Computed values

PET-OMat-S (machine-learned potential) gives Pd4CuGaP [P4/mmm] a lowest optical phonon at the zone centre (negative if imaginary) of 77.33 cm⁻¹.
r2SCAN+rVV10 gives iron monosilicide [P6/mmm] an energy of formation of -0.1 eV/atom. In the lab, FeSi (P213) shows a formation enthalpy of -78.6 kJ/mol (298 K, calorimetry by Jounel et al.).
evGW@r2SCAN gives RuTeSe [Pmn2_1] a calculated smallest direct gap of 1.242 eV.
optB88-vdW gives Sn2SiGe3 [P3m1] a lowest optical phonon at the zone centre (negative if imaginary) of 41.37 cm⁻¹.
PBEsol predicts that LaYSbTe [R3m] has an energy of formation of -1.4 eV/atom.
r2SCAN predicts that magnesium orthogermanate [Imma] (at 4 GPa) has a static permittivity of 8.
TPSS predicts that TaWCN [P-6m2] has a volume of 11 Å³/atom.
PBEsol gives low-pressure magnesium boron nitride (+1.5% (0001) biaxial strain) a lowest optical phonon at the zone centre (negative if imaginary) of 47.52 cm⁻¹.
r2SCAN+D4 gives AgBiO2 [R-3m] a volume of 18 Å³/atom.
r2SCAN+D3(BJ) predicts that Cu2ZrS3 [C2/m] has an energy of formation of -1.1 eV/atom.
HSE06 predicts that D019 Fe3Sn (+1% [1-100] uniaxial strain, lateral dimensions fixed) has a net moment of 2.2 μB/atom. Measurements on Fe3Sn (P63/mmc) find a net moment of 1.7 μB/atom (at 2 K, by SQUID magnetometry, on a single crystal).
r2SCAN gives 6H hexagonal perovskite Ba3SrTa2O9 an energy of formation of -3.3 eV/atom.
CHGNet 0.3.0+D3(BJ) (machine-learned potential) gives K2Li2TiSe4 [C222] (+2.25% shear strain between [100] and [001]) an energy relative to the unstrained cell of 0.215 meV/atom and a shear stress of 0.122 GPa.
PET-OMAD-S (machine-learned potential) gives AlB2-type hafnium diboride [P6/mmm] (+2% [1-100] uniaxial strain) an energy relative to the unstrained cell of 5.805 meV/atom and a uniaxial stress, positive in tension of 9.701 GPa.
AM05 predicts that NiPd3In2 [P-3m1] (in the NiCu3In2 lattice) has a calculated band gap of 0.0 eV.
r2SCAN-L predicts that LuWO4 [Cmmm] (remark: doubtful: a missing or small moment may come from starting with too little spin, or none) has a density of states within about 0.2 eV of the Fermi level of 0.452 states/eV per atom.
rVV10 gives B1 indium monoselenide a density of states within about 0.2 eV of the Fermi level of 0.550 states/eV per atom and a mean Fermi velocity of 7.681 10⁵ m/s.
r2SCAN gives Be2Cd3Te5 [I-4m2] a static permittivity of 10.
r2SCAN predicts that RbCa2Cl5 [Immm] (at 6 GPa) has a static permittivity of 6.
HSE06 gives Ti4TaV3Mn2 [Amm2] a volume of 15 Å³/atom.
r2SCAN predicts that AuCuF6 [R-3] (+3% shear, axes [0001] and [11-20]) has an energy relative to the unstrained cell of 1.143 meV/atom and a shear stress of 0.865 GPa.
HSE06 predicts that InBiS2 [C2/m] (at 2 GPa) has a volume of 25 Å³/atom.
HSE06 gives Cs2AuI [Fm-3m] a lattice constant a of 9.051 Å, a density of 5.282 g/cm³ and a mean distance to the nearest neighbour of 3.919 Å.
optB86b-vdW gives NbCo5 [F-43m] (at 6 GPa) a net moment of 0.8 μB/atom.